Simulation summary

vacancy-ordered double perovskite Cs₂I₆Sn by DFT-r2SCAN → density ρ 4.584 g/cm3, average distance from each atom to its closest neighbor 3.175 angstrom, a 11.84 angstrom, average distance from the Sn site to its 6 nearest neighbors 2.885 angstrom [measured: a = 11.67 Å]
VFe (Pm-3m), -1.5% biaxial strain in the (001) plane by DFT-PBEsol → density ρ 7.824 g/cm3, average distance from each atom to its closest neighbor 2.452 angstrom, minimum distance from Fe to its nearest neighbors 2.452 angstrom, maximum first-shell Fe–neighbour separation r_max 2.452 angstrom, lattice strain Δd/d0 of the (001) planes 2.161 %
C15 Cr₂Nb, +1% biaxial strain parallel to (001) by DFT-PBE → density ρ 7.770 g/cm3, average distance from each atom to its closest neighbor 2.584 angstrom, minimum distance from Cr to its nearest neighbors 2.450 angstrom, maximum first-shell Cr–neighbour separation r_max 2.478 angstrom, lattice strain Δd/d0 of the (001) planes -1.300 % [measured: unstrained Cr2Nb (C15, Fd-3m): density = 7.7 g/cm³ (298 K)]
Ag₃PSe₃ (R3c, rhombohedral) by DFT-PBE → density ρ 5.705 g/cm3, average distance from each atom to its closest neighbor 2.431 angstrom, a 11.18 angstrom, lattice constant c 9.542 angstrom, average distance from the P site to its 3 nearest neighbors 2.333 angstrom
BrFeI (R3m, rhombohedral) by rev-vdW-DF2 → density ρ 5.352 g/cm3, average distance from each atom to its closest neighbor 2.683 angstrom, a 3.827 angstrom, lattice constant c 19.27 angstrom, average distance from the Fe site to its 6 nearest neighbors 2.706 angstrom
zinc-blende MoN by DFT-PBEsol → density ρ 7.508 g/cm3, average distance from each atom to its closest neighbor 1.991 angstrom, a 4.599 angstrom, average distance from the Mo site to its 4 nearest neighbors 1.991 angstrom [measured: MoN (hexagonal): density = 9.18 g/cm³ (theoretical density)]
RuIr (R-3m) by DFT-PBEsol → density ρ 17.77 g/cm3, average distance from each atom to its closest neighbor 2.681 angstrom, a 2.681 angstrom, lattice constant c 13.21 angstrom, average distance from the Ir site to its 12 nearest neighbors 2.686 angstrom
lithium gold bromide (Li₃AuBr₄) (I4/mmm, tetragonal) by DFT-PBE → density ρ 4.909 g/cm3, average distance from each atom to its closest neighbor 2.746 angstrom, a 5.496 angstrom, lattice constant c 12.03 angstrom, average distance from the Li site to its 6 nearest neighbors 2.810 angstrom
FeLaO₂S (P4/mmm, tetragonal) by DFT-PBE → density ρ 5.925 g/cm3, average distance from each atom to its closest neighbor 2.224 angstrom, a 4.022 angstrom, lattice constant c 4.483 angstrom, average distance from the Fe site to its 4 nearest neighbors 2.011 angstrom
monoclinic O₃Y₂ (C2/m, monoclinic) by DFT-PBE → density ρ 5.366 g/cm3, average distance from each atom to its closest neighbor 2.243 angstrom, a 14.06 angstrom, b lattice parameter 3.502 angstrom, lattice constant c 8.656 angstrom, lattice angle β of the conventional cell 100.4 degrees [measured: density = 5.43 g/cm³ (monoclinic), a = 13.892, b = 3.494, c = 8.614 Å (synchrotron powder XRD, on the paper's own axes)]
LaFePtGa₂ intermetallic (I4̄m2, tetragonal) by DFT-PBE → density ρ 9.132 g/cm3, average distance from each atom to its closest neighbor 2.668 angstrom, a 4.254 angstrom, lattice constant c 10.64 angstrom, average distance from the Ga site to its 5 nearest neighbors 2.539 angstrom
cubic AlAs, +4.5% [001] uniaxial strain by DFT-PBE → density ρ 3.529 g/cm3, average distance from each atom to its closest neighbor 2.499 angstrom, minimum distance from Al to its nearest neighbors 2.499 angstrom, maximum first-shell Al–neighbour separation r_max 2.499 angstrom, mean transverse strain ε_trans -1.328 % [measured: unstrained AlAs (zincblende, F-43m): density = 3.76 g/cm³]
Ni₅AgSn₂ intermetallic (Amm2, orthorhombic) by DFT-PBEsol → density ρ 9.952 g/cm3, average distance from each atom to its closest neighbor 2.569 angstrom, a 4.297 angstrom, b lattice parameter 5.449 angstrom, lattice constant c 9.105 angstrom, average distance from the Ag site to its 12 nearest neighbors 2.676 angstrom
ZnY6SiN8 (Pm) by DFT-PBEsol → density ρ 4.952 g/cm3, average distance from each atom to its closest neighbor 2.112 angstrom, a 7.130 angstrom, b lattice parameter 3.678 angstrom, lattice constant c 9.451 angstrom, lattice angle β of the conventional cell 90.69 degrees
niobium carbide (Nb₃C₂) (P6₃/mmc, hexagonal) by DFT-PBEsol → density ρ 7.676 g/cm3, average distance from each atom to its closest neighbor 2.160 angstrom, a 3.132 angstrom, lattice constant c 15.42 angstrom, average first-shell bond length around the Nb site 2.192 angstrom
Pb2SnTiO6 (Amm2) by DFT-PBEsol → density ρ 8.577 g/cm3, average distance from each atom to its closest neighbor 2.044 angstrom, a 3.993 angstrom, b lattice parameter 7.963 angstrom, lattice constant c 8.244 angstrom, average distance from the Sn site to its 6 nearest neighbors 2.058 angstrom
cadmium cobalt oxide (CdCoO₃) (Pm3̄m, cubic) by DFT-PBEsol → density ρ 7.164 g/cm3, average distance from each atom to its closest neighbor 2.006 angstrom, a 3.705 angstrom, d_min(Co–any atom) 1.852 angstrom
ordered AgTa₀.₅Nb₀.₅O₃ (R3̄, rhombohedral) by DFT-PBEsol → density ρ 8.179 g/cm3, average distance from each atom to its closest neighbor 2.060 angstrom, a 5.464 angstrom, lattice constant c 13.79 angstrom, average distance from the Ag site to its 3 nearest neighbors 2.356 angstrom
AsGa₃PSb (Cm, monoclinic) by DFT-PBE → density ρ 4.880 g/cm3, average distance from each atom to its closest neighbor 2.461 angstrom, a 21.39 angstrom, b lattice parameter 4.124 angstrom, lattice constant c 7.145 angstrom, lattice angle β of the conventional cell 109.4 degrees
GeSSe (Pc, monoclinic) by DFT-PBEsol → density ρ 4.038 g/cm3, average distance from each atom to its closest neighbor 2.280 angstrom, a 6.158 angstrom, b lattice parameter 8.068 angstrom, lattice constant c 6.140 angstrom, lattice angle β of the conventional cell 98.00 degrees [measured: GeSSe (β): density = 3.6 g/cm³ (after shock compression)]
Pb8S3Se5 (P2/m) by DFT-r2SCAN → density ρ 7.845 g/cm3, average distance from each atom to its closest neighbor 3.028 angstrom, a 8.623 angstrom, b lattice parameter 4.312 angstrom, lattice constant c 12.23 angstrom, lattice angle β of the conventional cell 90.01 degrees
cubic AlLaO₃ (Pm3̄m, cubic), +3% [110] uniaxial strain by DFT-PBE → density ρ 6.265 g/cm3, average distance from each atom to its closest neighbor 2.070 angstrom, minimum distance from Al to its nearest neighbors 1.891 angstrom, maximum first-shell Al–neighbour separation r_max 1.936 angstrom, mean transverse strain ε_trans -0.608 % [measured: unstrained AlLaO3 (pseudocubic perovskite, R-3c): density = 6.51 g/cm³ (single crystal, 298 K)]
ordered In₀.₅Al₀.₅SbN₂ (P4̄m2, tetragonal) by DFT-r2SCAN → density ρ 5.904 g/cm3, average distance from each atom to its closest neighbor 2.107 angstrom, a 3.482 angstrom, lattice constant c 10.24 angstrom, average distance from the Sb site to its 4 nearest neighbors 2.278 angstrom
ytterbium tin tungsten oxide (YbSnWO₆) (P4mm, tetragonal) by DFT-PBEsol → density ρ 7.870 g/cm3, average distance from each atom to its closest neighbor 1.992 angstrom, a 3.880 angstrom, average distance from the Sn site to its 6 nearest neighbors 2.056 angstrom